## Sr2Pd4As2SbP (P4mm)
DFT (r2SCAN) results
length of lattice vector a: 4.411 Å
lattice constant c: 10.43 Å
theoretical density: 7.393 g cm⁻³
mean nearest-neighbor separation: 2.680 Å
mean interatomic distance between antimony and its 5 nearest neighbouring atoms: 2.672 Å

## Al$_3$PSb$_2$ (Cm)
DFT (r2SCAN) results
theoretical density: 3.760 g cm⁻³
mean nearest-neighbor separation: 2.500 Å
length of lattice vector a: 18.22 Å
cell parameter along the b axis: 4.201 Å
lattice constant c: 8.428 Å
angle between the a and c axes of the conventional cell: 103.3 degrees

## HfS2, sheet
hybrid DFT (HSE06) results
calculated band gap: 2.15 eV

## AlO$_7$ScSi$_2$ (C2)
MS2 results
atomic volume: 10.5 Å3/atom

## MgPtScSi (10$\bar{1}$0) (P6$_3$mc), 11.2 Å film
PW91 results
DOS near E$_F$ (about ±0.2 eV): 0.374 states/eV per atom

## Ba$_2$HfO$_9$SrTi$_2$ (P3m1)
DFT-PBE results
remark: doubtful
orientationally averaged effective hole mass (harmonic average): 1.249 mₑ

## CGeSi$_5$Sn (P1), $\mathrm{Al_{Ge}}$ center, 1 in 4
DFT (r2SCAN) results
DOS near E$_F$ (about ±0.4 eV): 0.110 states/eV per atom

## AsGaInN (P3m1)
DFT-PBEsol results
DOS near E$_F$ (about ±0.4 eV): 0.097 states/eV per atom

## RuSbAs (Pmn21), P substituting for As, under -1% of biaxial strain in the (010) plane (on the ordered crystal's own axes), 1 in 8
PET-OMat-S (machine-learned potential) results
ΔE$_{sub}$: -0.24 eV

## CdSe$_2$Zn (R3m)
DFT (r2SCAN) results
remark: doubtful: it includes the strain energy of another functional's geometry
formation energy per atom: -0.77 eV per atom

## rock-salt NSc (001), 15.8 Å film
DFT-PBE results
surface energy per unit area: 1.18 J/m2

## Cl$_3$Zr (P6$_3$/mcm), $\mathrm{Hf_{Zr}}$ center, 1 in 6
PET-OMat-S (machine-learned potential) results
remark: doubtful: it includes the strain energy of another functional's geometry
ΔE$_{sub}$: 0.11 eV

## Se$_3$TeW$_2$ (P3m1), $\mathrm{V_{Se}}$ (q = 0) center (site 3 of 3), 24-atom cell
rev-vdW-DF2 results
mean outward relaxation of the nearest neighbours around the defect: -0.076 Å
greatest distance moved by any host atom: 0.089 Å

## HfO$_4$Ti (100) (I$\bar{4}$m2), 7.8 Å film
PBEsol+U results
surface energy per unit area: 0.94 J/m2

## La$_4$O$_9$Y$_2$ (P$\bar{1}$), $\mathrm{V_{Y}}$ (q = 0) center, 30-atom cell
SCAN results
calculated largest gap near E$_F$: 3.273 eV
calculated occupied-unoccupied gap: 0.000 eV

## InAlO3 (R3m), (11-20) surface, 6.5 Å film
HSE06@PBE results
EA: 4.47 eV

## Cu$_2$S$_2$Se$_2$Te (Fmm2), 2D form, 2 layers
PBE+D3(BJ) results
cleavage energy E$_{cl}$: 0.36 J/m2

## HgSSeZn (11$\bar{2}$0) (P3m1), 8.0 Å film
PET-OMAD-S (machine-learned potential) results
surface energy per unit area: 0.15 J/m2

## LiNaSe$_4$Y$_2$ (010) (C2/m), 4.1 Å film
DFT-PBEsol results
mean nearest-neighbor separation: 2.639 Å
film thickness t from the outermost nuclear positions: 2.800 Å
separation of the closest pair of atoms: 2.536 Å

## NiAs-type CuSn (P6$_3$/mmc), $\mathrm{V_{Cu}}$ (q = 0) center, 32-atom cell, Cu-rich
PET-OMat-S (machine-learned potential) results
defect formation energy: 0.50 eV

## wurtzite OZn (10$\bar{1}$0) (P6$_3$mc), 5.7 Å film
DFT (r2SCAN) results
ionisation energy: 5.91 eV
lab value: ionisation energy 7.82 eV ((10-10) face)

## TaVS5 (Pmm2), sheet, 1 layer
PBE+D3(BJ) results
DOS near E$_F$ (about ±0.2 eV): 0.251 states/eV per atom

## alpha-SnSe (Pnma), sheet, 1 layer
rev-vdW-DF2 results
remark: doubtful
cleavage energy E$_{cl}$: 0.47 J/m2

## rhombohedral Bi2SSeTe (R3m), 2D slab, 3 layers
PBE+D3(BJ) results
remark: doubtful
ionisation energy: 4.61 eV